DFT results

| Formula | Space group | System | Method | Remark | Theoretical minimum direct band gap [eV] | lab value |
|---|---|---|---|---|---|---|
| AlGa₃B₂N₆ | P6̄m2, No. 187 | - | hybrid DFT (HSE06) | - | 2.777 | - |
| Sn3S2Se4 | P-3m1 | - | hybrid DFT (HSE06) | - | 1.580 | - |
| Ge₂HfN₄ | Pm, No. 6 | (010)-plane biaxial strain: +4.5%, cell clamped out of plane | HSE06@PBE | - | 2.197 | - |
| barium carbide (BaC₂) | I4/mmm, No. 139 | keeping the SrC₂ lattice | B3PW91 | - | 2.999 | - |
| Ca₃SrO₄ | C2/m, No. 12 | - | HSE06@PBE | - | 5.662 | - |
| strontium titanate (SrTiO₃) | Amm2, No. 38 | - | PBE+U | doubtful | 2.532 | SrTiO3 (cubic perovskite): smallest direct gap 3.75 eV (298 K, Gamma-Gamma) |
| TiZrPbCaO₆ | P4mm, No. 99 | - | DFT-PBEsol | - | 2.655 | - |
| Pb2SbNbO6 | Amm2 | - | HSE06@PBE | - | 1.555 | - |
| Sn₂ZnGeO₄ | Cm, No. 8 | biaxial ε∥ = -1.2%, (100) plane | DFT (LDA) | - | 1.747 | - |
| half-Heusler zirconium nickel tin | - | biaxial ε∥ = -2%, (001) plane | GW (G₀W₀@PBE) | - | 1.517 | unstrained ZrNiSn (half-Heusler, F-43m): smallest direct gap 1.0 eV (single crystal, optical reflectivity with Kramers-Kronig analysis) |
| beta-lead(II) oxide | Pbcm, No. 57 | applied [001]–[100] shear of +6.75% | HSE06@PBE | - | 2.992 | unstrained PbO (P4/nmm): smallest direct gap 2.84 eV (300 K, optical absorption) |
| Zn₅S₄Se | I4̄m2, No. 119 | biaxial ε∥ = -1.2%, (001) plane | HSEsol | - | 2.931 | - |
| Mg₄CBr₄ | I4/mmm, No. 139 | - | GW (G₀W₀@PBE) | - | 1.582 | - |
| yttrium sesquichloride (Y₂Cl₃) | C2/m, No. 12 | - | HSE06@PBE | - | 1.363 | optical gap 1.14 eV (at room temperature, from optical reflectance, on a pressed powder) |
| Pb₂STe | C2/m, No. 12 | - | DFT-PBE | - | 0.666 | - |
| Cd₄Se₃Te | P3m1, No. 156 | - | DFT (r2SCAN) | - | 0.633 | - |
| PtHf₃S₈ | P2/m, No. 10 | - | PBE+D3(BJ) | - | 1.089 | - |
| NaZnHF2 | Pmmm | at 5 GPa | HSE06@PBE | - | 6.162 | - |
| Sn₃HfO₈ | Fmm2, No. 42 | external pressure of 3 GPa | HSE06@PBE | - | 4.596 | - |
| rocksalt lead telluride | - | under uniaxial strain of +1.5% in the [001] direction, other dimensions fixed | GW (G₀W₀@PBE) | - | 1.166 | unstrained PbTe (rocksalt, Fm-3m): smallest direct gap 0.32 eV (300 K, direct) |
| GaIn₂Sb₃N₆ | Cm, No. 8 | - | HSE06@PBE | - | 1.662 | - |
| ideal beta-cristobalite germanium dioxide | Fd3̄m, No. 227 | biaxial ε∥ = -2%, (110) plane | HSE06@PBE | - | 4.525 | unstrained GeO2 (rutile, P42/mnm): band gap 4.68 eV |
| cubic strontium fluoride | Fm3̄m, No. 225 | - | GW (G₀W₀@PBE) | - | 10.40 | - |
| TiZr3O8 | I4/mmm | at 4 GPa | hybrid DFT (HSE06) | - | 3.370 | - |
| ZnTlY₃P₄ | P4̄3m, No. 215 | biaxial ε∥ = -1.6%, (001) plane | DFT-PBE | - | 1.741 | - |
| delafossite ScCuO2 | R-3m | +1.5% shear strain between [11-20] and [1-100] | HSE06+D3(BJ)-ATM | - | 3.641 | unstrained ScCuO2 (3-layer polytype, R-3m): optical gap 3.88 eV (powder, UV-vis absorption spectra) |
| Cs₆OCl₄ | R3̄c, No. 167 | under uniaxial strain of +1.6% in the [112̄0] direction, other dimensions fixed | PBE0@PBE | - | 4.423 | - |
| GeBiSbTe₄ | - | 2D slab | HSE06@PBE | - | 1.306 | - |
| YAlBN3 | P3m1 | - | HSE06@PBE | - | 2.938 | - |
| 2H-tungsten diselenide | - | +0.8% [11̄00] uniaxial strain | B3PW91 | - | 2.561 | WSe2 (P63/mmc): smallest direct gap 1.69 eV (as the energy of the A exciton, extrapolated to 0 K, by reflectance contrast spectroscopy, on a flake 20 nm thick) |
| YBa2NbO6 | P4/mmm | - | DFT (LDA) | doubtful: the gap is so narrow that the bands may be crossed or inverted | 0.042 | YBa2NbO6 (Fm-3m): band gap 3.8 eV (powder, diffuse reflectance) |
| Mg₄SSe₃ | R3m, No. 160 | - | r2SCAN+D3(BJ)+SOC | - | 3.299 | - |